Computed values

Ta3W2Mo (space group Cmmm), (010) surface, 13.6 Å film by r2SCAN+SOC -> average DOS within approximately ±0.2 eV of the Fermi level 0.805 states/eV per atom
NdPt (space group Cmcm) by r2SCAN -> average DOS within approximately ±0.2 eV of the Fermi level 0.976 states/eV per atom, Fermi velocity averaged over the Fermi surface 3.330 10⁵ m/s, spin polarisation in the vicinity of the Fermi level 45.95 %, largest single-site spin moment (m_max) 2.869 μB [lab value: ordered moment 2.34 μB (for Nd, give or take 0.2, at 4.2 K, by neutron diffraction, on a polycrystal)]